Computed values

| formula | space group | system | theory | remark | result | experiment |
|---|---|---|---|---|---|---|
| KScSeTe | R3m | - | PET-OMAD-S+D3(BJ) (machine-learned potential) | - | ΔH_f -1.5 eV atom⁻¹ | - |
| PH4I | P4/nmm | sheet, 3 layers | r2SCAN+D4 | - | computed lowest direct bandgap 3.593 eV | - |
| intermetallic SrYAl4 | #216 | neutral aluminum vacancy, periodic cell with 24 atoms | hybrid DFT (HSE06) | - | density of states within about 0.4 eV of the Fermi energy 0.453 states/eV per atom | - |
| titanium selenide (Ti3Se4) | #12 | (110) face, 16.6 Å thick layer | hybrid DFT (HSE06) | - | computed energy band gap 0.0 eV | bulk Ti3Se4 (C2/m): band gap 0 eV (metallic, no gap) |
| Ga8P5As3 | #156 | - | DFT (r2SCAN) | - | lattice parameter a 3.898 angstrom; c-axis length 25.73 angstrom | - |
| Ga2AlB2P5 | #8 | (010) face, 5.3 Å thick layer | r2SCAN+D4 | - | IP 5.6 eV | - |
| intermetallic Mg5Pd2Cu | #55 | - | DFT (r2SCAN) | - | density of states within about 0.4 eV of the Fermi energy 0.315 states/eV per atom | - |
| intermetallic TaMo2 | #139 | neutral tantalum vacancy, periodic cell with 27 atoms | DFT (r2SCAN) | - | density of states within about 0.4 eV of the Fermi energy 0.634 states/eV per atom | - |
| intermetallic ScPtIn2 | #63 | (001) face, 3.8 Å thick layer | PET-MAD-S 1.6 (machine-learned potential) | - | γ_surf 1.3 J m-2 | - |
| Sc4AuZnGa2 | R-3m | Cd substituting for Zn, 1 in 4 | r2SCAN+SOC | - | density of states within about 0.4 eV of the Fermi energy 0.622 states/eV per atom | - |
| indium gallium zinc oxide (InGaZnO4) | #160 | niobium-for-gallium substitution, substituted fraction x = 1/4 | r2SCAN+rVV10 | doubtful: the moment doesn't fit the electron count, so bands are partly filled on this k-mesh | computed maximum gap around the Fermi energy 1.799 eV; computed ε(lowest unoccupied) − ε(highest occupied) 0.000 eV | undoped InGaZnO4 (phase not stated): band gap 3.4 eV |
| cesium rubidium scandium fluoride (Cs2RbScF6) | #225 | - | hybrid DFT (HSE06) | - | computed lowest direct bandgap 8.651 eV | - |
| intermetallic MnRh5In4 | #123 | (101) face, 6.2 Å thick layer | DFT (r2SCAN) | - | net spin moment 0.5 μ_B/atom | - |
| HfSe2I2 | #2 | - | PET-OMat-S+D3(BJ) (machine-learned potential) | - | volume 31 Å³ per atom | - |
| calcium copper oxide (Ca2CuO3) | #71 | - | DFT-PBEsol | - | density of states within about 0.4 eV of the Fermi energy 0.125 states/eV per atom | - |
| calcium palladium germanide (CaPdGe) | #14 | (010) face, 8.6 Å thick layer | hybrid DFT (HSE06) | doubtful: it includes the strain energy of another functional's geometry | γ_surf 1.1 J m-2 | - |
| tantalum silicide (TaSi2) | #151 | beryllium-for-silicon substitution, substituted fraction x = 1/18 | DFT (LDA) | - | density of states within about 0.4 eV of the Fermi energy 0.277 states/eV per atom | - |
| intermetallic Zr6CuBi2 | #157 | arsenic-for-bismuth substitution, substituted fraction x = 1/6 | DFT (r2SCAN) | - | density of states within about 0.4 eV of the Fermi energy 0.756 states/eV per atom | - |
| barium gallium silicide (Ba5Ga5Si) | #187 | antimony-for-silicon substitution, substituted fraction x = 1/4 | DFT-PBEsol | doubtful | density of states within about 0.4 eV of the Fermi energy 0.386 states/eV per atom | - |
| TiNi8 | I4/mmm | (110) surface, 15.8 Å film | DFT-PBEsol | - | γ_surf 2.6 J m-2 | - |
| Sr2NiCuP2 | P-6m2 | (11-20) surface, 4.0 Å film | PET-OMat-S (machine-learned potential) | - | γ_surf 0.8 J m-2 | - |
| PtS | P42/m | Sn substituting for S, 1 in 16 | DFT (r2SCAN) | - | substitution energy 2.3 eV | - |
| AgTl2VCl6 | - | (10-10) film, about 12 Å thick (on the ordered crystal's own axes), with I for the outermost Cl | HISS | - | maximum local spin moment 1.837 Bohr magnetons | - |
| intermetallic Ca6IrAg5 | #65 | (010) face, 7.6 Å thick layer | hybrid DFT (HSE06) | doubtful | density of states within about 0.2 eV of the Fermi energy 0.402 states/eV per atom | - |
| Cd2Hg8Se3S5Te2 | #5 | - | DFT (r2SCAN) | - | CdHg4Se4Te–CdHg4S4Te mixing energy (I-4m2 endmembers as reference) 9.933 meV/atom | - |
| intermetallic HfTaMn2 | #123 | (110) face, 8.7 Å thick layer | BEEF-vdW | doubtful: it includes the strain energy of another functional's geometry | γ_surf 2.6 J m-2 | - |
| TaPd6Te | P4/mmm | Pt substituting for Pd (next to 8 Pd and 4 Ta), 1 in 24 | DFT-PBEsol | - | density of states within about 0.4 eV of the Fermi energy 0.537 states/eV per atom | - |
| tin germanide (SnGe5) | #11 | (001) face, H-passivated thin film, t = 10.1 Å | DFT (r2SCAN) | - | E_surf with the bulk solid and H2 molecules as reference states 0.292 J m-2 | - |
| intermetallic CaPd2Sn | #33 | - | DFT (LDA) | - | computed energy band gap 0.0 eV | - |
| R-Nb2O5 | #12 | (010) face, 9.6 Å thick layer | MACE-MPA-0 (machine-learned potential) | - | γ_surf 0.7 J m-2 | - |
| LaLuRh5B4 | Fmm2 | - | PET-OMAD-S (machine-learned potential) | - | volume 13 Å³ per atom | - |
| intermetallic AgCuAl | #11 | (010) face, 11.0 Å thick layer | vdW-DF-C09 | doubtful | workfunction 4.6 eV | - |